Calculated properties

| Crystal | Space group | Case | Functional | Remark | Result | expt. |
|---|---|---|---|---|---|---|
| MgCd3Zn2Se6 | P3m1 | - | DFT-r2SCAN | without LO-TO splitting | top zone-centre optical mode 311 1/cm | - |
| BaP<sub>3</sub> | C2/m | +2% equibiaxial strain in (100) | DFT-r2SCAN | - | volume 26 A^3/atom | - |
| Si<sub>10</sub>GeC | Cm | - | DFT-r2SCAN | - | volume 18 A^3/atom | - |
| Ga<sub>3</sub>Al<sub>3</sub>P<sub>2</sub>Bi<sub>4</sub> | P3m1 | - | DFT-PBEsol | - | lowest Γ-point phonon frequency excluding acoustic modes (imaginary reported as negative) 20.77 1/cm | - |
| TiRhPt | Imm2 | - | PET-OMAD-S (machine-learned potential) | - | Voigt–Reuss–Hill shear modulus 69.44 GPa; polycrystalline Young's modulus (Hill) 188.7 GPa; ν (Hill average) 0.359; polycrystalline P-wave velocity 4.890 km s⁻¹; S-wave velocity of the polycrystalline material 2.294 km s⁻¹; Debye temperature (elastic) 315.2 K | - |
| MgHgS<sub>2</sub> | P3m1 | - | HISS | - | electron band mass 0.19 mₑ | - |
| CaTl<sub>2</sub>Te<sub>4</sub> | Cccm | cell parameters taken from CaIn<sub>2</sub>Te<sub>4</sub> | LAK | doubtful: the gap is so narrow that the bands may be crossed or inverted | computed band gap 0.0 eV | - |
| W<sub>2</sub>Mo<sub>4</sub>Co<sub>3</sub>Ru | Amm2 | - | SevenNet-l3i5 (machine-learned potential) | - | volume 14 A^3/atom | - |
| NaRhO2 | R3m | - | DFT-HSE06 | - | volume 11 A^3/atom | NaRhO2 (R-3m): volume = 10.75 Å³/atom (diffraction) |
| Ag4Cu3AuSb4 | I-42m | - | DFT-r2SCAN | - | volume 19 A^3/atom | - |
| Hg4Zn3Se2Te5 | R3m | - | BEEF-vdW | - | lowest Γ-point phonon frequency excluding acoustic modes (imaginary reported as negative) 13.51 1/cm | - |
| Rb2TeO2F4 | I4/m | -2.4% uniaxial strain along [001] | DFT-HSE06 | - | computed smallest direct gap 5.323 eV | - |
| HgSn<sub>2</sub>ZnTe<sub>4</sub> | C2/m | - | DFT-HSE06 | - | ΔE<sub>f</sub> -0.2 eV per atom | - |
| HfMo5 | P4/mmm | - | PET-MAD-S 1.6 (machine-learned potential) | without LO-TO splitting | top zone-centre optical mode 242 1/cm | - |
| HfZrO<sub>4</sub> | Pmmn | +2.25% shear, axes [010] and [100] | DFT-r2SCAN | without LO-TO splitting | top zone-centre optical mode 669 1/cm | - |
| NbFe<sub>2</sub>In | Fm-3m | +2% equibiaxial strain in (110) | MACE-MPA-0 (machine-learned potential) | without LO-TO splitting | top zone-centre optical mode 198 1/cm | - |
| B<sub>3</sub>P<sub>2</sub>Sb | P3m1 | - | WC | - | computed band gap 0.2 eV | - |
| KNi2Se2 | I4/mmm | at 8 GPa | rev-vdW-DF2 | - | volume 17 A^3/atom | KNi2Se2 (I4/mmm) at ambient pressure: volume = 20.49 Å³/atom (diffraction) |
| Ti<sub>2</sub>VCN<sub>2</sub> | I4/mmm | cell parameters taken from Ti<sub>2</sub>HfCN<sub>2</sub> | DFT-PBEsol | - | mean NN distance 2.120 Å; mean distance between the vanadium site and the 6 closest atoms 2.177 Å | - |
| MoV2S6 | R-3 | - | r2SCAN+rVV10 | - | volume 17 A^3/atom | - |
| Co<sub>2</sub>AlSi | P4/mmm | - | DFT-PBEsol | - | lowest Γ-point phonon frequency excluding acoustic modes (imaginary reported as negative) 192.0 1/cm | - |
| Sr2AuP | Fm-3m | - | DFT-PBEsol | - | computed smallest direct gap 0.893 eV | - |
| Zr2TaSe4Te2 | C2/m | - | HISS | doubtful | near-Fermi-level density of states (DOS, window half-width ≈ 0.2 eV) 0.233 states/eV per atom | - |
| CuCd<sub>2</sub>InS<sub>4</sub> | I-42m | - | HISS | - | computed band gap 2.1 eV | - |